Calculations on L12 Mn₃Ge (-2% isotropic strain within the (001) plane) with mBEEF yield a magnetic moment of 1.8 μ_B/atom. Experiment gives unstrained Mn3Ge (D0_22, I4/mmm) a saturation moment per atom of 0.23 μB (298 K, composition Mn3.4Ge).
Calculations on Ag₂AsS₃ in Imm2, No. 44 (-4.5% isotropic strain within the (100) plane) with hybrid DFT (HSE06) (remark: doubtful: it relaxed to a cell whose proportions differ from the given one's by over 8%) yield a theoretical band gap of 0.0 eV.
With DFT (LDA), we obtain for Ta4CuNiAl4 in Amm2 (remark: doubtful: it includes the strain energy of another functional's geometry) a ΔEf of -0.3 eV/atom.
Calculations on CdSnBi₂ in I-42d, No. 122 with DFT-PBEsol yield a compression modulus of 37 GPa.
Calculations on germanium ditelluride (GeTe₂) in P3₁21, No. 152 with hybrid DFT (HSE06) yield an atomic volume of 35 Å³ per atom.
With PET-OMat-S (machine-learned potential), we obtain for Ta₂MoO₈ in Cmm2, No. 35 an atomic volume of 14 Å³ per atom.
Calculations on L21 TaCo₂Al (-2.25% uniaxial strain parallel to [110]) with hybrid DFT (HSE06) yield a magnetic moment of 0.5 μ_B/atom. In experiments on unstrained TaCo2Al (Fm-3m), the saturation moment per atom is 0.375 μB.
With PBE0, we obtain for Rb₂K₂BeP₂ in R-3m, No. 166 an atomic volume of 34 Å³ per atom.
With BLYP, we obtain for BaCu₂HfTe₄ in I222, No. 23 (remark: doubtful: it includes the strain energy of another functional's geometry) a ΔEf of -0.7 eV/atom.
Calculations on Ti₄GaC₂As in P-6m2, No. 187 with LAK yield an electronic DOS in a window of about ±0.2 eV centered on the Fermi energy of 0.504 states/eV per atom.
Calculations on GaAl₆P₆As in R3m, No. 160 with DFT (r2SCAN) yield a lowest ω_opt(Γ) (< 0 if imaginary) of 49.83 cm-1.
With r2SCAN-L, we obtain for ordered Mo₂Si₀.₇₅Ge₀.₂₅ in P422, No. 89 an atomic volume of 15 Å³ per atom.
With DFT-PBEsol, we obtain for BaSr₂CdTe₄ in Cmmm, No. 65 (remark: without LO-TO splitting) a maximum zone-center phonon frequency (no LO-TO splitting) of 144 cm-1.
With PBEsol0+SOC, we obtain for ordered Cd₀.₅Hg₀.₅Se₀.₂₅Te₀.₇₅ in R3m, No. 160 a theoretical smallest direct gap of 0.494 eV.
Calculations on PdAl4Si in P4/mmm with r2SCAN+rVV10 yield a ΔEf of -0.3 eV/atom.
With DFT (r2SCAN), we obtain for Mg₂CaBN₃ in P6₃/mmc, No. 194 (-1.5% isotropic strain within the (0001) plane) an atomic volume of 14 Å³ per atom.
Calculations on ordered Ba₀.₅Ca₀.₅Ga₂O₄ in Imm2, No. 44 (at 10 GPa) with HISS yield a theoretical band gap of 6.1 eV.
With hybrid DFT (HSE06), we obtain for NbNiCu₂ in P4mm, No. 99 a θD^el of 352.8 K.
Calculations on Sc2SeI4 in I4/mmm with DFT-PBEsol yield an electronic DOS in a window of about ±0.2 eV centered on the Fermi energy of 1.168 states/eV per atom.
Calculations on YTi₂TaO₈ in I-4m2, No. 119 with DFT (LDA) yield a conduction-band effective mass of 1.01 m0.
With PET-OMat-S (machine-learned potential), we obtain for FeHfF₆ in R-3m, No. 166 an atomic volume of 17 Å³ per atom.
With DFT-PBEsol, we obtain for Ca₃CoC₄ in C2/m, No. 12 (-1% isotropic strain within the (100) plane) an atomic volume of 15 Å³ per atom.
With DFT-PBEsol, we obtain for SrRh2B2N in I4/mmm an atomic volume of 12 Å³ per atom.
Calculations on ordered K₀.₂₅Rb₀.₇₅ClF in Amm2, No. 38 with DFT (r2SCAN) yield an average nearest-neighbor distance around K (CN = 5) of 2.747 Å.